DFT results

A (101)-oriented surface of BaLaSiO₃N (Pnma, No. 62) was studied in r²SCAN (remark: on (101), next to Ba, La and N), where its final-state energy for H₂ dissociation onto adjacent sites (r2SCAN) equals -1.34 eV.
Within r²SCAN, Co₉Ga₈Sb₂ (I4/mmm, No. 139) (remark: the magnetic order is undecided) is found to have a maximum on-site magnetic moment of 0.97 Bohr magnetons, a magnetisation μ_0M of 0.05 T, a magnitude of the spin polarization at the Fermi level of 13 % and a magnetic energy difference ΔE = E_other − E_FM (lowest-energy other order) of -34 meV per magnetic atom.
Within HSE06+D3, MgAl₂Te₂Se₂ (R3̄m, No. 166) is found to have a theoretical band gap of 2.58 eV.
Ba₄Te₃ (R3̄m, No. 166) was studied in r²SCAN+rVV10, where its G equals 11 GPa and its Young modulus equals 28 GPa.
Ti₂Ru₃O₁₀ (Cmmm, No. 65) was studied in r²SCAN, where its net spin moment equals 0.00 μB/atom.
Within r²SCAN, the (105) surface of GdBe2Ge2 (I4/mmm) is found to have an electron work function of 3.82 eV.
Within DD-r²SCANH with spin-orbit coupling, lithium indium oxide (R3̄m, No. 166) is found to have a theoretical band gap of 5.28 eV. Experiment gives LiInO2 (tetragonal, I41/amd) a band gap of 4.0 eV (powder, UV-vis diffuse reflectance).
Within r²SCAN, K₂SrTaO₄F (Pnma, No. 62) is found to have a net spin moment of 0.00 μB/atom.
Within r²SCAN, LiLa₄Zn₃ (I4/mmm, No. 139) (remark: the magnetic order is undecided) is found to have a maximum on-site magnetic moment of 0.05 Bohr magnetons, a magnetisation μ_0M of 0.03 T, a magnitude of the spin polarization at the Fermi level of 5 % and a magnetic energy difference ΔE = E_other − E_FM (lowest-energy other order) of 1 meV per magnetic atom.
Within r²SCAN+rVV10, Sr₂B₂N₃I (P2₁, No. 4) is found to have a G of 20 GPa and a Young modulus of 48 GPa.
Sr₂TaN₃ (Cmcm, No. 63) was studied in r²SCAN, where its compression modulus equals 115 GPa.
Within r²SCAN+rVV10, NbTeSe (P-3m1) is found to have a compression modulus of 39 GPa.
Within r²SCAN+U, Ni₉O₁₄ (P1̄, No. 2) is found to have a surface oxygen vacancy formation energy of 1.35 eV.
Within r²SCAN+U, GeMoO₄ (P2₁2₁2, No. 18) is found to have a formation enthalpy of -1.91 eV atom⁻¹.
Ac2Al9 (I4/mmm) (elements: metals) was studied in r²SCAN, where its E_form of the lowest-energy stoichiometric antisite pair equals 2.13 eV.
Within r²SCAN+rVV10, a (111)-oriented surface of NaY₂Rh₂O₇ (Cmc2₁, No. 36) (remark: may be polar) is found to have a surface formation energy of 1.57 J/m².
Within r²SCAN+rVV10, Li₇MgSi₈O₇N₉ (P1, No. 1) is found to have a volumetric mass density of 2.82 g/cm^3, an energy relative to the most stable decomposition products of 42 meV per atom and a cohesion energy of 5.56 eV atom⁻¹.
Within r²SCAN, Na₂Mn₁₃Ge₃ (I4/mmm, No. 139) (remark: the magnetic order is undecided) is found to have a net spin moment of 0.66 μB/atom.
Within r²SCAN, the (201) surface of LaMnSi (Pnma) is found to have a surface formation energy of 1.15 J/m².
Zr₁₅Co₁₃Bi₁₅ (Imm2, No. 44) was studied in r²SCAN, where its formation enthalpy equals -0.39 eV atom⁻¹.
TiPt₅Si (P4/mmm, No. 123) was studied in r²SCAN, where its mean atomic volume equals 15.2 Å³ per atom.
Within r²SCAN, Co₃Rh₂Pd₄ (R3̄m, No. 166) is found to have a G of 84 GPa and a Young modulus of 223 GPa.
Within r²SCAN, RbLaZr₇O₁₆ (R3, No. 146) is found to have a net spin moment of 0.00 μB/atom.
A (111)-oriented surface of TlRh₂O₄ (Fd3̄m, No. 227) was studied in RPBE, where its RPBE-calculated oxygen adsorption energy ΔE_O* equals 0.55 eV, its RPBE-calculated chlorine adsorption energy ΔE_Cl* equals -1.26 eV and its DFT-RPBE ΔΔE_ads(O − Cl) equals 1.80 eV.